crystal & symmetry & case & functional & remark & average volume per atom [Å3/atom] & lab value \\
\hline
In₃BP₄ & P4̄3m & at 0.5 GPa & GGA-PBE & - & 21.8 & - \\
full-Heusler MnCo₂Si & - & at 2.5 GPa & MACE-MPA-0 (machine-learned potential) & - & 10.9 & MnCo2Si (Fm-3m) at ambient pressure: volume 11.09 Å³/atom (diffraction) \\
HfTi₂V₂N₅ & R3m & -0.8% biaxial strain in the (0001) plane & GFN1-xTB (tight binding) & doubtful: it relaxed to a cell whose proportions differ from the given one's by over 8% & 8.7 & - \\
AuBi₂ & Fm3̄m & - & PBE+D3(BJ) & - & 28.3 & - \\
SiSn & P3m1 & -1.5% biaxial strain in the (0001) plane & GGA-PBE & - & 27.2 & - \\
SmScFe4Si4 & Pma2 & - & GGA-PBE & - & 14.1 & - \\
CaSnPbCl₆ & P312 & +2.4% biaxial strain in the (0001) plane & PET-OMat-S (machine-learned potential) & - & 31.3 & - \\
PbIn₂ZrO₆ & R32 & at 3 GPa & GGA-PBE & - & 13.6 & - \\
Pt₂GeSi & Pmn2₁ & - & PW91 & - & 16.4 & - \\
AgCuRu & P3m1 & - & PET-OMat-S (machine-learned potential) & - & 14.5 & - \\
Ag₃Zn₃CdSn & Pmm2 & -1.6% biaxial strain in the (100) plane & MACE-MPA-0 (machine-learned potential) & - & 19.1 & - \\
L10 iron palladium & - & - & GGA-PBEsol & - & 13.2 & - \\
AgZn2InSe4 & Pm & -2.4% biaxial strain in the (001) plane & PET-MAD-S 1.6 (machine-learned potential) & - & 24.8 & - \\
Ni₃Cu₂SnO₈ & P6₃mc & - & PBE+U & - & 10.9 & - \\
Fe₃Co₂Ni₇ & Pmmm & -1% biaxial strain in the (001) plane & GGA-PBE & - & 11.0 & - \\
YGaN₂ & P3m1 & - & vdW-DF2 & - & 16.3 & - \\
CoCuAl₂ & P4/mmm & - & PET-OMat-S (machine-learned potential) & - & 12.4 & - \\
HgCd₃Zn₃Se₇ & R3m & - & GGA-PBEsol & - & 25.6 & - \\
Li₂GeWSe₆ & R3 & - & PET-MAD-S 1.6 (machine-learned potential) & - & 22.1 & - \\
33R-silicon carbide & - & - & MEAM (force field) & - & 10.4 & SiC (P3m1): volume 10.34 Å³/atom (diffraction) \\
W₃MoS₆Se₂ & P3m1 & -1.5% uniaxial strain along [11-20] & GFN1-xTB (tight binding) & - & 17.3 & - \\
ScYN₂ & P3m1 & - & GGA-PBEsol & - & 15.1 & - \\
cubic lead hafnate & Pm3̄m & - & GGA-PBEsol & - & 14.0 & PbHfO3 (Pbam): volume 13.97 Å³/atom (diffraction) \\
indium nitride & - & - & PBE+D3(BJ) & - & 15.9 & volume 15.39 Å³/atom (diffraction) \\
BiGaSe₂Te & R3m & - & PBE+D3(BJ) & - & 26.6 & - \\
TiSiC2 & P3m1 & +1.5% biaxial strain in the (0001) plane & PBE+D2 & - & 11.8 & - \\
Ni₅AgIn₆ & Pmmm & - & GGA-PBE & - & 18.5 & - \\
Ga₂AlB₃N₆ & Amm2 & at 3 GPa & PBE+D3(BJ) & - & 10.7 & - \\
SnSi₅Ge₆ & Pm & -0.8% uniaxial strain along [100] & PET-OMAD-S (machine-learned potential) & - & 22.2 & - \\
rock-salt lithium chloride & Fm3̄m & +1% biaxial strain in the (001) plane & PBE+D4 & - & 16.6 & unstrained LiCl (Fm-3m): volume 17.00 Å³/atom (diffraction) \\
TaNb₂N₃ & P3̄m1 & - & GGA-PBE & - & 10.7 & - \\
cubic SnTiO₃ & - & - & r2SCAN meta-GGA & - & 12.0 & - \\